Benchmark for B20 CoSi

Highest zone-center phonon (calculated without LO-TO splitting). Calculations give 419.8 cm⁻¹ with SevenNet-0 (machine-learned potential), 403.8 cm⁻¹ with vdW-DF, 449.6 cm⁻¹ with LDA, 426.8 cm⁻¹ with PET-OMat-S (machine-learned potential), 445.7 cm⁻¹ with r2SCAN, 440.6 cm⁻¹ with PBEsol, 428.1 cm⁻¹ with rev-vdW-DF2, 446.6 cm⁻¹ with AM05, 423.7 cm⁻¹ with PBE, 434.4 cm⁻¹ with PET-OMAD-S (machine-learned potential), 441.1 cm⁻¹ with WC, 420 cm⁻¹ with RPBE, 411.2 cm⁻¹ with GFN1-xTB (tight binding) and 439.8 cm⁻¹ with PET-MAD-S 1.6 (machine-learned potential). Experiment gives 423.4 cm⁻¹ (B20 cubic, single crystal, 40 K, inelastic neutron scattering) and 420 cm⁻¹ (single crystal, infrared reflectivity).

Thermal expansion at 300 K. Calculations give 8.7 10⁻⁶/K with r²SCAN, quasi-harmonic to first order, 8.7 10⁻⁶/K with PBEsol, quasi-harmonic to first order, 9 10⁻⁶/K with fully quasi-harmonic phonons in HSE06 (with r²SCAN's k-mesh correction), 8.271 10⁻⁶/K with PBEsol, 8.8 10⁻⁶/K with PET-OMAD-S (machine-learned potential), 8.59 10⁻⁶/K with first-order quasi-harmonic phonons in HSE06 (with r²SCAN's k-mesh correction) and 8.7 10⁻⁶/K with r2SCAN. Experiment gives 10.6 10⁻⁶/K (300 to 1073 K) and 9.8 10⁻⁶/K (300 K, dilatometry).

Bulk modulus. Calculations give 162 GPa with BLYP, 256 GPa with LDA, 253.9 GPa with MACE-MPA-0 (machine-learned potential), 194.9 GPa with GFN1-xTB (tight binding), 219.2 GPa with PBE, 165 GPa with vdW-DF2, 208 GPa with RPBE, 211 GPa with PBE0, 208 GPa with HSE06, 247 GPa with r2SCAN, 252 GPa with revTPSS, 216 GPa with r²SCAN0, 254 GPa with r²SCAN+D4 and 242 GPa with PBEsol. Experiment gives 207 GPa.